Q: What does PBE0 give for Cs2Rb3Sr2Ta2O8F3 in C2/m, no. 12?
A: The atomic volume is 24.8 Å³/atom.

Q: What does r²SCAN+U+rVV10 give for Bi2W3O12 in P63?
A: The atomic volume is 16.4 Å³/atom.

Task: estimate the r2SCAN meta-GGA result for ErAuSn in P63mc, no. 186.
Answer: atomic volume 23.0 Å³/atom
In the lab, ErAuSn (F-43m) shows a volume of 24.02 Å³/atom (diffraction).

Task: estimate the r2SCAN meta-GGA result for MgBeSiB5 in Cmce, no. 64.
Answer: atomic volume 9.7 Å³/atom

Task: estimate the r2SCAN meta-GGA result for Mg5RhPd5Pb in P4/nmm, no. 129.
Answer: atomic volume 16.2 Å³/atom

Task: estimate the r2SCAN meta-GGA result for HgGa2Se2S2 in C2, no. 5.
Answer: atomic volume 24.5 Å³/atom

Q: What does r2SCAN meta-GGA give for low-temperature Ru2Ge3?
A: The atomic volume is 15.2 Å³/atom.
In the lab, it shows a volume of 15.11 Å³/atom (diffraction).

Task: estimate the HSE06 hybrid DFT result for rock-salt cobalt(II) oxide in Fm-3m, no. 225.
Answer: atomic volume 9.6 Å³/atom
Experimentally, CoO (Fm-3m) has a volume of 9.71 Å³/atom (diffraction).

Task: estimate the HSE06 hybrid DFT result for BeAl10Si5C4N12 in P3m1.
Answer: atomic volume 10.1 Å³/atom

Task: estimate the r2SCAN meta-GGA result for Ag2CdGeS4 in Pc, no. 7.
Answer: atomic volume 23.1 Å³/atom

Q: What does r²SCAN+rVV10 give for CsYCdSe3 in Cmcm, no. 63?
A: The atomic volume is 31.1 Å³/atom.
In experiments on it, the volume is 30.91 Å³/atom (153 K, diffraction).

Q: What does r2SCAN meta-GGA give for LiTaN2 in R-3m?
A: The atomic volume is 10.4 Å³/atom.

Task: estimate the GGA-PBEsol result for TiCd2 in P-3m1, no. 164.
Answer: atomic volume 18.9 Å³/atom

Q: What does HSE06 hybrid DFT give for Li3Ga2N3 in R-3m, no. 166?
A: The atomic volume is 9.5 Å³/atom.

Q: What does r²SCAN+rVV10 give for Li2HgBr4 in Fd-3m, no. 227?
A: The atomic volume is 25.6 Å³/atom.

Q: What does r2SCAN meta-GGA give for Zn32SiTe31 in P-4m2, no. 115?
A: The atomic volume is 28.3 Å³/atom.

Q: What does r²SCAN+rVV10 give for HgCdBe3Se5 in Cc, no. 9?
A: The atomic volume is 21.0 Å³/atom.

Task: estimate the r²SCAN+rVV10 result for Hg4CdSe5 in I-4m2.
Answer: atomic volume 28.9 Å³/atom

Q: What does HSE06 hybrid DFT give for potassium sodium niobate in P4mm, no. 99?
A: The atomic volume is 12.6 Å³/atom.

Q: What does r2SCAN meta-GGA give for Fe2Al2Ge in C2/m, no. 12?
A: The atomic volume is 14.3 Å³/atom.

Q: What does r2SCAN meta-GGA give for SrTi3O7 in I-4m2, no. 119?
A: The atomic volume is 11.5 Å³/atom.

Task: estimate the r²SCAN+rVV10 result for ScTiSb in P4/nmm, no. 129.
Answer: atomic volume 20.8 Å³/atom

Task: estimate the HSE06 hybrid DFT result for Ba16HgPt7O24 in P2/m, no. 10 (spin-restricted).
Answer: atomic volume 17.7 Å³/atom

Q: What does r2SCAN meta-GGA give for Na2Si5O11 in Cmc21?
A: The atomic volume is 14.1 Å³/atom.

Task: estimate the r2SCAN meta-GGA result for IrCu2Zn in C2/m, no. 12.
Answer: atomic volume 12.8 Å³/atom

Q: What does r2SCAN meta-GGA give for KAsTeO6 in P-31c, no. 163?
A: The atomic volume is 14.6 Å³/atom.

Task: estimate the r2SCAN meta-GGA result for NiPt3Si in Pmma.
Answer: atomic volume 14.5 Å³/atom

Task: estimate the r2SCAN meta-GGA result for CaHo4N4 in P2/m, no. 10.
Answer: atomic volume 16.4 Å³/atom

Q: What does r2SCAN meta-GGA give for RbSr3Ge2Ta2O12 in Pn-3m?
A: The atomic volume is 12.1 Å³/atom.

Q: What does r²SCAN+U give for LiTa(BO3)2 in R-3?
A: The atomic volume is 9.8 Å³/atom.

Task: estimate the r2SCAN meta-GGA result for Ba8SiO6 in I4/mmm, no. 139.
Answer: atomic volume 25.0 Å³/atom

Task: estimate the r2SCAN meta-GGA result for TaReO6 in P21.
Answer: atomic volume 13.3 Å³/atom